Calculated properties

When Sn3NbS8 (space group R-3m, no. 166) is calculated with r²SCAN, the atomic volume is 23.5 Å³/atom.

When Hg6SeSTe4 (space group C222) is calculated with Stillinger-Weber (force field), the atomic volume is 31.2 Å³/atom.

We ran GGA-PBE on Sr2TiPbO6 (space group Fm-3m) and found that its atomic volume is 13.7 Å³/atom.

We ran GGA-PBEsol on Cd4CuP3 (space group P-6m2, no. 187) (P = 1 GPa) and found that its atomic volume is 19.4 Å³/atom.

We ran PET-MAD-S 1.6 (machine-learned potential) on ordered Ge0.875Si0.125 (space group Pmm2, no. 25) (-1.5% (100) biaxial strain) and found that its atomic volume is 22.1 Å³/atom.

When InGd2 (space group P63/mmc, no. 194) is calculated with MACE-MPA-0 (machine-learned potential), the atomic volume is 28.9 Å³/atom. As measured, InGd2 (P63/mmc) has a volume of 28.57 Å³/atom (diffraction).

We ran PET-OMAD-S (machine-learned potential) on GaSb and found that its atomic volume is 28.5 Å³/atom.

We ran GGA-PBE on CaNi4O8 (space group R-3m) (-1.2% biaxial strain in the (0001) plane) and found that its atomic volume is 12.0 Å³/atom.

When GaTlNi2O5 (space group Cmcm, no. 63) is calculated with PBE+U, the atomic volume is 12.6 Å³/atom.

We ran MACE-MPA-0 (machine-learned potential) on InGeSbTe4 (space group I-4m2, no. 119) (P = 4 GPa) and found that its atomic volume is 28.9 Å³/atom.

We ran PET-OMat-S (machine-learned potential) on Al5GaP3Sb3 (space group Cm, no. 8) (ε_[010] = +2%, uniaxial) and found that its atomic volume is 25.6 Å³/atom.

When LiInO (space group P4/mmm, no. 123) (+0.5% (001) biaxial strain) is calculated with r²SCAN, the atomic volume is 13.4 Å³/atom.